With DFT-PBEsol, we obtain for intermetallic TaMo₂ (Fmmm, #69) a bulk modulus of 258 GPa.

Calculations on the yttrium gallium nitride YGaN₂ (P-4m2, #115) with DFT-PBEsol yield a lowest optical phonon at the zone centre (negative if imaginary) of 161.3 cm⁻¹, a mean lattice thermal conductivity at 300 K of 21.31 W/(m K), a lattice thermal conductivity across the c axis at 300 K of 25.98 W/(m K), a lattice thermal conductivity along the c axis at 300 K of 11.97 W/(m K) and a mean lattice thermal conductivity at 300 K with a single isotope of each element of 21.52 W/(m K).

In experiments on BaFI (P4/nmm), the bulk modulus is 47 GPa. Calculations on matlockite-type BaFI (P4/nmm) with PET-OMAD-S (machine-learned potential) yield a bulk modulus of 29 GPa.

In the lab, La2O3 (C-form, Ia-3) shows an optical gap of 5.6 eV (film, onset of strong absorption, UV absorption edge). Calculations on hexagonal La2O3 (P-3m1) with DFT-PBE yield a calculated smallest direct gap of 3.960 eV.

As measured, CdGa2Te4 (I-4) has a volume of 31.32 Å³/atom (diffraction). Calculations on defect chalcopyrite CdGa2Te4 (I-4) with DFT-PBEsol yield a volume of 31.4 Å³ per atom.

With DFT-PBEsol, we obtain for the magnesium zinc oxide MgZnO₂ (P-6m2, #187) (+2% biaxial strain in the (0001) plane) a lowest optical phonon at the zone centre (negative if imaginary) of 195.7 cm⁻¹, a mean lattice thermal conductivity at 300 K of 26.05 W/(m K), a lattice thermal conductivity across the c axis at 300 K of 21.37 W/(m K), a lattice thermal conductivity along the c axis at 300 K of 35.41 W/(m K) and a mean lattice thermal conductivity at 300 K with a single isotope of each element of 26.71 W/(m K).

Calculations on intermetallic TiPt₂Al (P4mm, #99) with PET-OMAD-S (machine-learned potential) yield an elastic constant C44 of 64.94 GPa and a Poisson's ratio (Hill average) of 0.384.

Calculations on TiNbCN (P4/mmm) with DFT-PBEsol yield a lattice constant a of 3.082 Å, a lattice constant c of 4.308 Å, a density of 6.767 g/cm³ and a mean distance to the nearest neighbour of 2.154 Å.

With DFT-PBEsol, we obtain for B1 barium sulphide (+0.8% biaxial strain in the (001) plane) a lowest optical phonon at the zone centre (negative if imaginary) of 137.1 cm⁻¹, a mean lattice thermal conductivity at 300 K of 6.289 W/(m K), a lattice thermal conductivity across the c axis at 300 K of 6.031 W/(m K), a lattice thermal conductivity along the c axis at 300 K of 6.807 W/(m K) and a mean lattice thermal conductivity at 300 K with a single isotope of each element of 6.318 W/(m K).

Calculations on the scandium gallium aluminum nitride ScGa₂AlN₄ (Cmmm, #65) with DFT (LDA) yield a volume of 9.3 Å³ per atom.

When unstrained TiH2 (Fm-3m) is measured, the resistivity is 71 μΩ cm (polycrystal, 298 K, AC impedance at 10 Hz). Calculations on titanium dihydride (I4/mmm, #139) (on the lattice of ZrH2) with DFT-r2SCAN yield a phonon-limited resistivity at 300 K of 40.6 μΩ cm.

In the lab, NiGa (Pm-3m) shows a = 2.887 Å. With DFT-PBEsol, we obtain for B2 NiGa a density of 8.993 g/cm³, a mean distance to the nearest neighbour of 2.488 Å, a lattice constant a of 2.873 Å and a mean distance from the Ga site to its 8 nearest neighbours of 2.488 Å.

Calculations on BaMg2Sb2 (C2/m) with PET-OMAD-S (machine-learned potential) yield a shear modulus (Hill average) of 23.75 GPa, a Young's modulus (Hill average) of 58.72 GPa, a Poisson's ratio (Hill average) of 0.236, a longitudinal speed of sound in a polycrystal of 3.903 km/s, a transverse speed of sound in a polycrystal of 2.294 km/s and an elastic Debye temperature of 239.4 K.

Calculations on intermetallic LiCa₃ (Pm-3m, #221) with DFT-PBEsol yield a bulk modulus of 16 GPa.

Calculations on reidite (ZrSiO4) (I41/a) with DFT-PBE (remark: doubtful) yield an electron effective mass of 3.74 electron masses.

With DFT-PBE, we obtain for intermetallic TiTaW₂ (P4mm, #99) a formation energy of -0.01 eV per atom.